Relaxed structures from a DFT study of As on Te's site in ZnTe (F-43m)

They can include metastable forms, forms that only their symmetry keeps from distorting, and reference structures, such as a clean host or a free molecule. Many lattices were held, and may come from another functional.

A supercell with the defect (1 As, 31 Te and 32 Zn atoms, charge -1), relaxed in r2SCAN:
64
Lattice="0 12.228 0 -12.228 0 0 0 0 12.228" pbc="T T T"
Zn -6.137 0 0.002
Zn -3.041 3.054 0.001
Zn -6.129 6.098 0.016
Zn -0.001 6.091 0.002
Zn -9.173 9.188 0.001
Zn -3.045 9.183 0.013
Zn -12.089 0.139 0.143
Zn -9.315 2.913 0.144
As -10.698 1.53 1.525
Te -4.585 1.532 1.527
Te -7.666 4.564 1.512
Te -1.503 4.562 1.541
Te -10.697 7.643 1.527
Te -4.584 7.646 1.527
Te -7.666 10.726 1.54
Te -1.504 10.725 1.512
Zn -9.315 0.141 2.916
Zn -12.088 2.913 2.916
Zn -3.045 6.098 3.045
Zn -6.132 9.185 3.047
Zn -6.137 3.057 3.059
Zn -9.173 6.092 3.061
Zn -0.003 9.188 3.057
Zn -3.042 12.227 3.058
Te -7.665 1.516 4.559
Te -1.503 1.544 4.558
Te -10.712 4.562 4.56
Te -4.583 4.585 4.58
Te -7.644 7.645 4.582
Te -1.524 7.643 4.58
Te -10.683 10.725 4.558
Te -4.586 10.705 4.581
Zn -6.131 0.012 6.102
Zn -3.045 3.043 6.1
Zn -9.171 3.055 6.096
Zn -12.217 6.097 6.1
Zn -6.118 6.11 6.114
Zn -9.186 9.184 6.102
Zn -3.056 9.172 6.113
Zn 0 12.226 6.094
Te -10.697 1.53 7.64
Te -4.583 1.531 7.64
Te -7.642 4.584 7.642
Te -1.524 4.584 7.639
Te -10.697 7.643 7.64
Te -4.583 7.645 7.641
Te -7.644 10.704 7.64
Te -1.523 10.704 7.641
Zn -3.045 0.01 9.186
Zn -6.13 3.042 9.188
Zn -0.003 3.053 9.192
Zn -9.184 6.097 9.188
Zn -3.056 6.109 9.176
Zn -12.218 9.181 9.186
Zn -6.118 9.172 9.176
Zn -9.174 12.224 9.192
Te -7.666 1.545 10.721
Te -1.503 1.515 10.721
Te -10.683 4.562 10.721
Te -4.585 4.585 10.701
Te -7.643 7.643 10.701
Te -1.524 7.644 10.701
Te -10.713 10.724 10.721
Te -4.583 10.705 10.701

A supercell with the defect (1 As, 107 Te and 108 Zn atoms, charge -1), relaxed in r2SCAN:
216
Lattice="0 18.342 0 -18.342 0 0 0 0 18.342" pbc="T T T"
Zn -6.107 0.005 0.005
Zn -9.179 3.05 0.008
Zn -12.251 6.091 0.015
Zn -6.111 6.111 0
Zn -15.291 9.162 0.009
Zn -9.175 9.166 0.006
Zn -3.054 9.168 0
Zn -18.337 12.236 0.004
Zn -12.231 12.231 0.001
Zn -6.111 12.232 0.003
Zn -9.174 15.289 0.001
Zn -3.035 15.306 0.013
Zn -18.198 0.143 0.143
Zn -15.43 2.912 0.145
As -16.815 1.527 1.528
Te -10.714 1.529 1.529
Te -4.574 1.529 1.526
Te -13.785 4.559 1.514
Te -7.642 4.584 1.529
Te -1.503 4.557 1.542
Te -16.814 7.629 1.529
Te -10.706 7.636 1.528
Te -4.58 7.637 1.529
Te -13.758 10.7 1.529
Te -7.643 10.7 1.529
Te -1.526 10.7 1.528
Te -16.814 13.769 1.527
Te -10.706 13.764 1.531
Te -4.58 13.763 1.526
Te -13.785 16.84 1.543
Te -7.643 16.817 1.529
Te -1.502 16.84 1.511
Zn -15.43 0.145 2.912
Zn -18.197 2.912 2.912
Zn -3.037 6.091 3.041
Zn -12.254 15.306 3.043
Zn -9.18 0.007 3.052
Zn -3.028 -0.002 3.057
Zn -12.259 3.061 3.061
Zn -6.106 3.051 3.05
Zn -15.283 6.084 3.061
Zn -9.174 6.111 3.059
Zn -18.336 9.163 3.051
Zn -12.23 9.168 3.059
Zn -6.11 9.168 3.054
Zn -15.291 12.236 3.051
Zn -9.175 12.233 3.054
Zn -3.054 12.232 3.057
Zn -6.111 15.289 3.057
Zn -0.004 15.314 3.057
Te -13.784 1.514 4.558
Te -7.642 1.529 4.583
Te -1.501 1.544 4.556
Te -16.829 4.558 4.559
Te -10.703 4.583 4.583
Te -4.581 4.583 4.581
Te -13.759 7.639 4.583
Te -7.641 7.643 4.585
Te -1.526 7.637 4.581
Te -16.813 10.7 4.583
Te -10.7 10.701 4.585
Te -4.584 10.699 4.584
Te -13.76 13.761 4.583
Te -7.643 13.759 4.585
Te -1.525 13.761 4.582
Te -16.798 16.84 4.556
Te -10.706 16.817 4.582
Te -4.581 16.817 4.581
Zn -12.253 0.012 6.092
Zn -6.11 0 6.11
Zn -3.035 3.043 6.089
Zn -15.281 3.059 6.085
Zn -9.174 3.057 6.112
Zn -18.329 6.092 6.09
Zn -12.23 6.112 6.113
Zn -6.109 6.109 6.108
Zn -15.284 9.168 6.112
Zn -9.171 9.171 6.114
Zn -3.051 9.166 6.108
Zn -12.233 12.234 6.109
Zn -6.113 12.23 6.112
Zn 0 12.231 6.111
Zn -15.302 15.306 6.092
Zn -9.176 15.293 6.108
Zn -3.054 15.288 6.111
Zn -0.002 18.339 6.082
Te -16.813 1.528 7.629
Te -10.707 1.527 7.635
Te -4.578 1.531 7.635
Te -13.758 4.583 7.639
Te -7.641 4.586 7.642
Te -1.526 4.582 7.636
Te -16.814 7.635 7.635
Te -10.699 7.643 7.643
Te -4.583 7.642 7.64
Te -13.756 10.701 7.642
Te -7.641 10.701 7.642
Te -1.527 10.698 7.641
Te -16.812 13.762 7.637
Te -10.7 13.759 7.641
Te -4.584 13.758 7.642
Te -13.761 16.816 7.637
Te -7.643 16.816 7.641
Te -1.525 16.817 7.638
Zn -15.291 0.007 9.164
Zn -9.175 0.005 9.166
Zn -3.053 0 9.167
Zn -18.335 3.051 9.162
Zn -12.23 3.058 9.169
Zn -6.109 3.054 9.167
Zn -15.283 6.111 9.169
Zn -9.171 6.113 9.172
Zn -3.05 6.108 9.165
Zn -18.337 9.166 9.166
Zn -12.229 9.171 9.172
Zn -6.112 9.17 9.17
Zn -15.287 12.232 9.168
Zn -9.172 12.23 9.17
Zn -3.055 12.228 9.17
Zn -12.233 15.292 9.166
Zn -6.113 15.288 9.17
Zn 0 15.289 9.168
Te -13.757 1.529 10.7
Te -7.642 1.53 10.699
Te -1.526 1.529 10.698
Te -16.813 4.583 10.7
Te -10.7 4.585 10.701
Te -4.584 4.585 10.698
Te -13.756 7.642 10.701
Te -7.641 7.643 10.7
Te -1.527 7.642 10.698
Te -16.812 10.699 10.699
Te -10.698 10.7 10.7
Te -4.585 10.7 10.699
Te -13.756 13.758 10.699
Te -7.642 13.758 10.699
Te -1.528 13.758 10.7
Te -16.813 16.816 10.699
Te -10.7 16.816 10.698
Te -4.584 16.815 10.699
Zn -18.338 0.005 12.235
Zn -12.23 0 12.232
Zn -6.111 0.003 12.231
Zn -15.291 3.05 12.237
Zn -9.175 3.053 12.234
Zn -3.054 3.057 12.231
Zn -12.233 6.107 12.236
Zn -6.113 6.112 12.229
Zn 0 6.11 12.231
Zn -15.288 9.166 12.234
Zn -9.172 9.169 12.231
Zn -3.055 9.17 12.228
Zn -18.339 12.231 12.231
Zn -12.23 12.229 12.23
Zn -6.113 12.229 12.229
Zn -15.285 15.287 12.231
Zn -9.172 15.287 12.229
Zn -3.053 15.29 12.232
Te -16.814 1.527 13.769
Te -10.706 1.53 13.764
Te -4.579 1.526 13.762
Te -13.76 4.582 13.762
Te -7.643 4.585 13.758
Te -1.526 4.582 13.76
Te -16.812 7.636 13.763
Te -10.7 7.641 13.759
Te -4.585 7.643 13.756
Te -13.756 10.698 13.758
Te -7.642 10.7 13.757
Te -1.528 10.7 13.757
Te -16.815 13.762 13.762
Te -10.699 13.757 13.757
Te -4.585 13.758 13.757
Te -13.758 16.815 13.76
Te -7.642 16.815 13.757
Te -1.527 16.815 13.761
Zn -9.174 -0.001 15.29
Zn -3.036 0.012 15.307
Zn -12.252 3.042 15.309
Zn -6.111 3.057 15.288
Zn -0.004 3.056 15.314
Zn -15.301 6.091 15.308
Zn -9.176 6.107 15.293
Zn -3.054 6.111 15.287
Zn -12.234 9.164 15.293
Zn -6.114 9.17 15.288
Zn -0.001 9.168 15.289
Zn -15.284 12.23 15.288
Zn -9.172 12.228 15.288
Zn -3.053 12.232 15.289
Zn -18.329 15.305 15.306
Zn -12.23 15.287 15.288
Zn -6.11 15.289 15.289
Zn -15.284 18.336 15.314
Te -13.786 1.543 16.84
Te -7.643 1.529 16.816
Te -1.503 1.512 16.839
Te -16.8 4.556 16.84
Te -10.705 4.582 16.817
Te -4.582 4.584 16.815
Te -13.76 7.636 16.817
Te -7.644 7.642 16.815
Te -1.526 7.639 16.816
Te -16.813 10.699 16.816
Te -10.7 10.698 16.816
Te -4.585 10.701 16.814
Te -13.759 13.76 16.816
Te -7.642 13.758 16.814
Te -1.527 13.761 16.814
Te -16.83 16.839 16.839
Te -10.704 16.817 16.817
Te -4.582 16.815 16.815
Zn -12.26 -0.001 18.339
Zn -3.029 3.059 18.337
Zn -0.003 6.082 18.34
Zn -15.284 15.313 18.339

A supercell with the defect (1 As, 31 Te and 32 Zn atoms, charge -1), relaxed in HSE06 with r2SCAN's correction to the forces for the k-mesh:
64
Lattice="0 12.2754 0 -12.2754 0 0 0 0 12.2754" pbc="T T T"
Zn -6.158 0 0.001
Zn -3.05 3.066 0.002
Zn -6.153 6.122 0.014
Zn -0.001 6.118 0.001
Zn -9.208 9.225 0.002
Zn -3.057 9.219 0.014
Zn -12.137 0.137 0.141
Zn -9.349 2.927 0.141
As -10.74 1.536 1.532
Te -4.601 1.536 1.533
Te -7.693 4.582 1.518
Te -1.51 4.583 1.546
Te -10.739 7.674 1.533
Te -4.602 7.674 1.533
Te -7.693 10.766 1.547
Te -1.511 10.764 1.519
Zn -9.349 0.138 2.93
Zn -12.137 2.927 2.929
Zn -6.159 3.068 3.07
Zn -9.208 6.117 3.07
Zn -3.057 6.122 3.057
Zn -6.154 9.219 3.059
Zn -0.002 9.224 3.071
Zn -3.051 12.273 3.071
Te -7.693 1.521 4.578
Te -1.511 1.55 4.579
Te -10.754 4.582 4.578
Te -4.601 4.602 4.599
Te -7.674 7.675 4.599
Te -1.531 7.672 4.599
Te -4.603 10.745 4.6
Te -10.726 10.764 4.579
Zn -6.153 0.011 6.126
Zn -9.208 3.067 6.118
Zn -3.057 3.055 6.125
Zn -12.265 6.122 6.124
Zn -6.143 6.133 6.136
Zn -9.221 9.218 6.126
Zn -3.069 9.207 6.137
Zn -0.002 12.273 6.12
Te -10.74 1.536 7.669
Te -4.602 1.536 7.671
Te -7.674 4.601 7.671
Te -1.531 4.602 7.669
Te -10.74 7.673 7.671
Te -4.603 7.673 7.671
Te -7.673 10.745 7.669
Te -1.531 10.744 7.672
Zn -3.056 0.011 9.222
Zn -6.153 3.055 9.222
Zn -0.002 3.067 9.226
Zn -9.22 6.122 9.222
Zn -3.068 6.132 9.211
Zn -12.265 9.218 9.222
Zn -6.143 9.208 9.212
Zn -9.209 12.274 9.226
Te -4.603 4.602 10.743
Te -7.673 7.672 10.743
Te -1.531 7.675 10.742
Te -4.601 10.745 10.742
Te -1.509 1.521 10.762
Te -7.693 1.55 10.761
Te -10.725 4.582 10.761
Te -10.754 10.765 10.761

A supercell with the defect (1 As, 31 Te and 32 Zn atoms, charge -1), relaxed in PBEsol with r2SCAN's correction to the forces for the k-mesh:
64
Lattice="0 12.1413 0 -12.1413 0 0 0 0 12.1413" pbc="T T T"
Zn -3.018 3.032 0.002
Zn -6.086 6.055 0.015
Zn -0.002 6.051 0.001
Zn -9.108 9.123 0.003
Zn -3.025 9.117 0.014
Zn -6.091 12.14 0.002
Zn -12.008 0.132 0.134
Zn -9.244 2.899 0.136
As -10.623 1.519 1.515
Te -4.551 1.519 1.516
Te -7.612 4.529 1.499
Te -1.492 4.531 1.532
Te -10.622 7.59 1.516
Te -4.552 7.59 1.516
Te -7.611 10.65 1.532
Te -1.49 10.65 1.498
Zn -9.242 0.133 2.901
Zn -12.008 2.899 2.9
Zn -6.092 3.034 3.037
Zn -9.108 6.05 3.037
Zn -3.025 6.055 3.026
Zn -6.086 9.117 3.027
Zn -0.002 9.124 3.037
Zn -3.017 12.14 3.036
Te -7.611 1.502 4.526
Te -1.491 1.537 4.525
Te -10.639 4.53 4.526
Te -4.551 4.552 4.548
Te -7.59 7.591 4.549
Te -1.513 7.59 4.548
Te -4.551 10.629 4.548
Te -10.604 10.65 4.526
Zn -6.085 0.009 6.06
Zn -0.001 -0.001 6.052
Zn -9.108 3.033 6.053
Zn -3.025 3.021 6.058
Zn -12.132 6.055 6.059
Zn -6.075 6.067 6.07
Zn -9.12 9.116 6.06
Zn -3.034 9.107 6.07
Te -10.622 1.52 7.586
Te -4.551 1.52 7.586
Te -7.59 4.551 7.587
Te -1.514 4.552 7.585
Te -10.622 7.589 7.586
Te -4.551 7.59 7.587
Te -7.59 10.628 7.586
Te -1.512 10.629 7.586
Zn -3.024 0.01 9.12
Zn -6.087 3.021 9.121
Zn -0.003 3.034 9.125
Zn -9.12 6.054 9.121
Zn -3.035 6.065 9.112
Zn -12.132 9.116 9.12
Zn -6.077 9.107 9.112
Zn -9.108 12.139 9.126
Te -7.612 1.535 10.646
Te -1.491 1.502 10.646
Te -10.606 4.53 10.646
Te -4.553 4.551 10.626
Te -7.59 7.588 10.626
Te -1.513 7.591 10.625
Te -10.638 10.649 10.646
Te -4.55 10.629 10.625
